With MACE-MPA-0+D3(BJ) (machine-learned potential), we obtain for BaCuF4 (Cmc21, #36) (biaxial ε_∥ = -1.5%, (001) plane) a volume of 14.7 Å³ per atom. Measurements on unstrained BaCuF4 (Cmc21) find a volume of 14.46 Å³/atom (diffraction).
With LDA, we obtain for NbMoN2 (P-3m1, #164) a volume of 10.1 Å³ per atom.
With PBE, we obtain for Ge4SiC3 (P3m1, #156) (1.5 GPa) a volume of 13.9 Å³ per atom.
Calculations on RhPtO4 (Cmmm) (-0.75% uniaxial strain along [010]) with MACE-MPA-0 (machine-learned potential) yield a volume of 11.1 Å³ per atom.
With r2SCAN, we obtain for MoCo (Pm-3m) a volume of 13.5 Å³ per atom.
Calculations on ordered Hg0.5Zn0.5Se0.5Te0.5 (R3m, #160) (uniaxial strain ε = -2% along [0001]) with Stillinger-Weber (force field) yield a volume of 28.0 Å³ per atom.
With rev-vdW-DF2, we obtain for AlB5N6 (Amm2, #38) (4 GPa) a volume of 9.1 Å³ per atom.
With PBEsol, we obtain for AuCo4In3 (P-6m2, #187) a volume of 16.3 Å³ per atom.
Calculations on NbWS4 (P21/c) (at 5 GPa) with PET-OMat-S (machine-learned potential) yield a volume of 17.6 Å³ per atom.
With GFN1-xTB (tight binding), we obtain for Ti (Im-3m) a volume of 17.7 Å³ per atom. When Ti (Im-3m) is measured, the volume is 17.68 Å³/atom (298 K, diffraction).
With PBEsol, we obtain for C15 CaAl2 (2 GPa) a volume of 20.3 Å³ per atom. When CaAl2 (Fd-3m) at ambient pressure is measured, the volume is 21.49 Å³/atom (diffraction).
With r2SCAN+D3(BJ), we obtain for ordered Sc2Se0.75Te0.25 (P3m1, #156) a volume of 23.1 Å³ per atom.
Calculations on rock-salt lanthanum arsenide (Fm-3m, #225) with PBEsol yield a volume of 28.4 Å³ per atom. In experiments on it, the volume is 29.09 Å³/atom (diffraction).
Calculations on Cs (Im-3m) with PET-OMat-S (machine-learned potential) yield a volume of 114.7 Å³ per atom. When it is measured, the volume is 110.45 Å³/atom (5 K, diffraction).
Calculations on CsCl-type cesium iodide (Pm-3m, #221) (4 GPa) with r2SCAN yield a volume of 40.3 Å³ per atom. In experiments on CsI (Pm-3m) at ambient pressure, the volume is 47.62 Å³/atom (diffraction).
With LDA, we obtain for Sc2BN3 (P-3m1, #164) a volume of 9.0 Å³ per atom.